Calculations on rhombohedral TiTaVC2 (R3m, no. 160) with r²SCAN yield an electronic DOS in a window of about ±0.2 eV centered on the Fermi energy of 0.367 states/eV per atom, an unscreened plasma energy averaged over polarisation directions of 2.545 eV, a Drude ħω_p (ab-plane component) of 2.466 eV, a free-carrier plasma energy in the c direction of 2.695 eV, a ⟨ρλ⟩ (orientational average) of 23.43 10⁻¹⁶ Ω m² and a basal-plane resistivity scaling figure of merit (ρ0λ) of 24.13 10⁻¹⁶ Ω m².
With optB86b-vdW, we obtain for ThCr2Si2-type BaPd2As2 an electronic DOS in a window of about ±0.2 eV centered on the Fermi energy of 0.443 states/eV per atom.
Calculations on tetragonal AlB2N3 (I-4m2, no. 119) (+1% equibiaxial strain in (100), other strain components zero) with HSE06@PBE yield a computed Eg^dir of 4.952 eV.
Experiment gives CdSe (P63mc) a volume of 28.05 Å³/atom (diffraction). With Stillinger-Weber (force field), we obtain for wurtzite cadmium(II) selenide an average volume per atom of 27.7 Å³ per atom.
Calculations on GeSi3 (P-4m2) (-2.4% biaxial strain in the (001) plane) with GFN1-xTB (tight binding) yield an elastic strain energy of 10.67 meV per atom and a mean in-plane normal stress in the tension-positive convention of -3.248 GPa.
With PET-MAD-S 1.6 (machine-learned potential), we obtain for rhombohedral ScInN2 (R3m, no. 160) (remark: without LO-TO splitting) a maximum zone-center phonon frequency (no LO-TO splitting) of 578 cm⁻¹.
Calculations on tetragonal In2AlPSb2 (I-4m2, no. 119) with PBEsol yield an average volume per atom of 29.6 Å³ per atom.
As measured, ZnO (P63mc) has a longitudinal speed of sound of 6.4 km/s (300 K) and a transverse speed of sound of 2.84 km/s (Voigt-Reuss-Hill average of measured elastic constants). As measured, ZnO (wurtzite, P63mc) has a Debye temperature of 416 K (extrapolated to 0 K). Calculations on B1 zinc(II) oxide with PBEsol yield a polycrystalline longitudinal elastic wave velocity vl of 6.365 km s⁻¹, a speed of sound (shear waves, polycrystal) of 3.168 km s⁻¹ and a Debye temperature ΘD from the average sound velocity of 495.2 K.